Computed values

We ran DFT (PBEsol) on Cs5CuSbAs (R3m) (remark: without LO-TO splitting) and found that its maximum zone-center phonon frequency (no LO-TO splitting) is 262 cm^-1.
We ran r2SCAN meta-GGA on intermetallic Sr4ZnIn (P4/mmm) (remark: without LO-TO splitting) and found that its maximum zone-center phonon frequency (no LO-TO splitting) is 110 cm^-1.
When Be2ZnCdS4 (beryllium zinc cadmium sulfide) (Pc) is calculated with DFT (PBEsol) (remark: without LO-TO splitting), the maximum zone-center phonon frequency (no LO-TO splitting) is 569 cm^-1.
We ran MACE-MPA-0 (machine-learned potential) on Nb3Ir (Pm-3n) (+0.5% biaxial strain in the (001) plane) (remark: without LO-TO splitting) and found that its maximum zone-center phonon frequency (no LO-TO splitting) is 237 cm^-1.
When In2S3 (indium sulfide) (I4_1md) is calculated with r2SCAN meta-GGA (remark: without LO-TO splitting), the maximum zone-center phonon frequency (no LO-TO splitting) is 353 cm^-1. As measured, In2S3 (beta, I41/amd) has a highest zone-centre phonon of 368 cm⁻¹ (300 K, Raman).
When VCuPd2 (I-4m2) is calculated with HSE06 hybrid DFT (remark: without LO-TO splitting), the maximum zone-center phonon frequency (no LO-TO splitting) is 222 cm^-1.
We ran r2SCAN+D4 on Al5P2AsN2 (I-4m2) (at 6 GPa) (remark: without LO-TO splitting) and found that its maximum zone-center phonon frequency (no LO-TO splitting) is 662 cm^-1.
When Ca2Zn3CdSe2Te4 (C2) is calculated with PET-OMat-S (machine-learned potential) (remark: without LO-TO splitting), the maximum zone-center phonon frequency (no LO-TO splitting) is 223 cm^-1.